{"compound": "Zr2TaRh", "space_group": "P4/mmm", "method": "hybrid DFT (HSE06)", "remark": "doubtful: it includes the strain energy of another functional's geometry", "formation energy [eV atom⁻¹]": -0.5}
{"compound": "Cs2PbCl6", "space_group": "P-3m1", "method": "hybrid DFT (HSE06)", "formation energy [eV atom⁻¹]": -1.4}
{"compound": "Y3AlS", "space_group": "R-3m", "method": "AM05", "computed energy band gap [eV]": 0.0}
{"compound": "Sc2SbTe", "space_group": "R-3m", "method": "PET-MAD-S 1.6 (machine-learned potential)", "shear modulus (VRH average) [GPa]": 34.48, "aggregate Young's modulus Y (VRH) [GPa]": 87.11, "single-crystal elastic constant C11 [GPa]": 107.0, "single-crystal elastic constant C12 [GPa]": 34.25, "single-crystal elastic constant C13 [GPa]": 44.35, "single-crystal elastic constant C33 [GPa]": 92.30}
{"compound": "Pt2PdSn6", "space_group": "P-3m1", "method": "PET-OMat-S (machine-learned potential)", "V/N [Å^3/atom]": 23}
{"compound": "MgZr3Sc3Sn", "space_group": "Pm", "method": "DFT (r2SCAN)", "electronic density of states near the Fermi level (within about 0.4 eV) [states/eV per atom]": 1.178, "shear modulus (VRH average) [GPa]": 40.32, "aggregate Young's modulus Y (VRH) [GPa]": 102.8, "MgZr6Sn–MgSc6Sn mixing energy (P-6m2 endmembers as reference) [meV atom⁻¹]": 30.91, "ν_VRH": 0.274, "polycrystalline longitudinal elastic wave velocity v_l [km s⁻¹]": 5.079}
{"compound": "ordered W1.5Mo1.5Al", "space_group": "R32", "system": "(10-10) face, film 6.0 angstroms in thickness", "method": "DFT (r2SCAN)", "electronic density of states near the Fermi level (within about 0.2 eV) [states/eV per atom]": 0.879}
{"compound": "W2Si14GeC15", "space_group": "Cm", "method": "DFT (r2SCAN)", "unit cell dimension a [Å]": 11.05, "lattice constant b [Å]": 6.243, "c lattice constant [Å]": 11.74}
{"compound": "TiAs", "space_group": "P213", "system": "(0 0 1) face, film 7.5 angstroms in thickness", "method": "hybrid DFT (HSE06)", "remark": "doubtful", "work function Φ [eV]": 4.0}
{"compound": "Ta2Ni3", "space_group": "P4/nmm", "system": "(1 0 0) face, film 4.7 angstroms in thickness", "method": "DFT (r2SCAN)", "surface energy σ [J m-2]": 3.2}
{"compound": "BaCaCuBiO5", "space_group": "P4mm", "system": "neutral V_Ca center, 36-atom cell, chemical potentials of the pure elements", "method": "r2SCAN+rVV10", "E_form [eV]": 7.4}
{"compound": "BiTeO3I", "space_group": "P21/c", "method": "HSE06+D3", "computed largest E_g near the Fermi energy [eV]": 3.422, "computed gap between the highest occupied and lowest unoccupied levels [eV]": 3.422}
{"compound": "Ta5Mo4", "space_group": "I4/mmm", "method": "hybrid DFT (HSE06)", "remark": "doubtful: it includes the strain energy of another functional's geometry", "formation energy [eV atom⁻¹]": -0.2}
{"compound": "LaPt2SnP", "space_group": "P4/nmm", "system": "(1 1 0) face, film 8.9 angstroms in thickness", "method": "HISS", "computed energy band gap [eV]": 0.0}
{"compound": "CuHg2AlTe4", "space_group": "Pmn21", "system": "Sn_Al center, 1-in-4 replacement", "method": "hybrid DFT (HSE06)", "remark": "doubtful: it includes the strain energy of another functional's geometry", "substitution energy [eV]": 1.8}
{"compound": "Mo6Ag", "space_group": "Fmmm", "system": "(1 0 0) face, film 7.8 angstroms in thickness", "method": "DFT-PBEsol", "surface energy σ [J m-2]": 3.0}
{"compound": "BaAgCuAs2", "space_group": "P4/nmm", "method": "MS0", "electronic density of states near the Fermi level (within about 0.4 eV) [states/eV per atom]": 0.376}
{"compound": "LaPdGe2", "space_group": "Cmcm", "system": "(0 0 1) face, film 6.6 angstroms in thickness", "method": "DFT (r2SCAN)", "work function Φ [eV]": 3.8}
{"compound": "YLu2Sc3Pd6", "space_group": "Immm", "method": "r2SCAN+D3(BJ)-ATM", "V/N [Å^3/atom]": 19}
{"compound": "CaZn2AlSn", "space_group": "F222", "method": "MACE-MPA-0 (machine-learned potential)", "Debye temperature derived from elastic moduli [K]": 282.9}
{"compound": "ordered Mg0.5Zn0.5O", "space_group": "P63mc", "system": "neutral Cu_i center, calculated in a cell of 32 atoms", "method": "DFT-PBEsol", "computed largest E_g near the Fermi energy [eV]": 1.403, "computed gap between the highest occupied and lowest unoccupied levels [eV]": 0.000, "observed": "Mg0.5Zn0.5O (alloy, P63mc): band gap = 4.5 eV (film)"}
{"compound": "ordered CdSe0.75Te0.25", "space_group": "Pm", "system": "As_Se center (site 3 of 3), 1-in-12 replacement", "method": "DFT (LDA)", "remark": "doubtful: it includes the strain energy of another functional's geometry", "substitution energy [eV]": 1.8}
{"compound": "In2GeTe", "space_group": "I-42d", "system": "(1 1 0) face, film 4.5 angstroms in thickness", "method": "DFT (r2SCAN)", "ionisation energy [eV]": 5.2}
{"compound": "Rb2WClBr5", "space_group": "I4mm", "method": "DFT (r2SCAN)", "computed energy band gap [eV]": 0.0}
{"compound": "β-Ga2Se3", "system": "Cr_Ga center (site 2 of 2), 1-in-12 replacement", "method": "DFT-PBEsol", "M_tot per cell [μ_B]": 3, "maximum atom-resolved spin moment [μ_B]": 2.709}
{"compound": "CuAl5", "space_group": "P4/mmm", "system": "(101) surface, 13.6 Å film", "method": "vdW-DF3-opt2", "work function Φ [eV]": 4.2}
{"compound": "La2PtCu3", "space_group": "Fmmm", "system": "Au_Pt center, 1-in-6 replacement", "method": "DFT (r2SCAN)", "unit cell dimension a [Å]": 7.779, "lattice constant b [Å]": 8.697, "c lattice constant [Å]": 15.01, "average nearest-neighbor distance at the 3-coordinate dopant site [Å]": 2.599, "per-atom volume change ΔV/V_0 [%]": 0.443}
{"compound": "TlCdSbCl6", "space_group": "P312", "system": "neutral V_Cl center, calculated in a cell of 27 atoms", "method": "DFT (r2SCAN)", "M_tot per cell [μ_B]": 0.999, "maximum atom-resolved spin moment [μ_B]": 0.369}
{"compound": "Au5Cu", "system": "(010) slab, t_film ≈ 8 Å, surface ∥ parent {11-20}_hex, Li replacing the outermost Au", "method": "vdW-DF-cx", "electronic density of states near the Fermi level (within about 0.2 eV) [states/eV per atom]": 0.344}
{"compound": "InGaAl2Sb4", "space_group": "P-42m", "system": "Sn_In center, 1-in-6 replacement", "method": "hybrid DFT (HSE06)", "electronic density of states near the Fermi level (within about 0.4 eV) [states/eV per atom]": 0.367}
{"compound": "monoclinic NaOH", "space_group": "P21/m", "method": "DFT (r2SCAN)", "unit cell dimension a [Å]": 3.375, "lattice constant b [Å]": 3.360, "c lattice constant [Å]": 5.662}
{"compound": "Hg2NbF6", "space_group": "P-31m", "system": "neutral V_Hg center, calculated in a cell of 27 atoms", "method": "r2SCAN+SOC", "electronic density of states near the Fermi level (within about 0.4 eV) [states/eV per atom]": 0.066}